Calculated properties

Li₄BN₂(N₃) (P2/m) by DFT-r2SCAN => V/N 11.2 A^3/atom
lithium cyanate (R3m) by r²SCAN+rVV10 => V/N 10.5 A^3/atom
chalcopyrite AgInS2 (I-42d) by DFT-HSE06 => V/N 24.8 A^3/atom [experiment: volume 24.16 Å³/atom (diffraction)]
LaHoO₂Te (P4/mmm) by DFT-PBEsol => V/N 19.9 A^3/atom
KNbBr₂Cl₆ (P1̄), non-spin-polarized by optB86b-vdW => V/N 28.5 A^3/atom
half-Heusler MgPtSb (F-43m) by r²SCAN+rVV10 => V/N 20.6 A^3/atom
lead monosulfide (C2/m) by DFT-r2SCAN => V/N 28.5 A^3/atom [experiment: PbS (Fm-3m): volume 25.86 Å³/atom (120 K, diffraction)]
GaSn2I5 (I4/mcm) by r²SCAN+rVV10 => V/N 35.6 A^3/atom
FeNiGe (P6₃/mmc) by DFT-r2SCAN => V/N 12.1 A^3/atom
corrosive sublimate (R3̄m) by r²SCAN+rVV10 => V/N 25.4 A^3/atom [experiment: HgCl2 (Pnma): volume 27.37 Å³/atom (diffraction)]
NbWO₅Cl (Pm) by r²SCAN+rVV10 => V/N 15.7 A^3/atom
bismuth orthoniobate (I4̄m2) by DFT-r2SCAN => V/N 15.8 A^3/atom [experiment: BiNbO4 (P-1): volume 13.55 Å³/atom (diffraction)]
Ca₂MgPt₃ (R3̄m) by DFT-r2SCAN => V/N 19.1 A^3/atom
Mg₂Zr₂Se₂S₃ (P3̄m1) by DFT-r2SCAN => V/N 20.5 A^3/atom
Sc₂SnC (P6₃/mmc) by r²SCAN+rVV10 => V/N 18.1 A^3/atom
Rb₃HfBi₃ (Cm) by DFT-PBE => V/N 43.7 A^3/atom
rock-salt zinc monoxide (Fm3̄m) by DFT-PBEsol => V/N 9.7 A^3/atom [experiment: ZnO (P63mc): volume 11.90 Å³/atom (298 K, diffraction)]
roquesite (copper indium disulfide) by r²SCAN+rVV10 => V/N 20.9 A^3/atom [experiment: volume 21.20 Å³/atom (diffraction)]
Th₃Pt₃Sb₄ (I4̄3d) by DFT-r2SCAN => V/N 24.5 A^3/atom
CaSnAs (P4/nmm) by DFT-r2SCAN => V/N 25.9 A^3/atom
Ti₂O₃F₂ (Cmmm) by DFT-r2SCAN => V/N 12.7 A^3/atom
CoIrB₂ (Pmc2₁) by DFT-r2SCAN => V/N 8.9 A^3/atom
LaCuZn₄ (P6̄m2) by DFT-r2SCAN => V/N 17.3 A^3/atom
NaMgSn (P6₃/mmc) by r²SCAN+rVV10 => V/N 24.6 A^3/atom
nickel(III) fluoride (R3̄) by DFT-r2SCAN => V/N 10.6 A^3/atom
SrTb₂MgO₅ (Immm) by DFT-r2SCAN => V/N 13.4 A^3/atom
Hg₄TaCl₆ (P3̄1m) by r²SCAN+rVV10 => V/N 24.9 A^3/atom
K2TiNiH6 (P-3m1) by r²SCAN+rVV10 => V/N 14.1 A^3/atom
Li₅Tl₂Pb₄ (Immm) by r²SCAN+rVV10 => V/N 22.4 A^3/atom
RbKPdC₂ (P3m1) by DFT-r2SCAN => V/N 25.2 A^3/atom
magnesium indium selenide (R3̄m) by DFT-r2SCAN => V/N 28.0 A^3/atom
RbBeNbO4 (P21) by DFT-r2SCAN => V/N 15.3 A^3/atom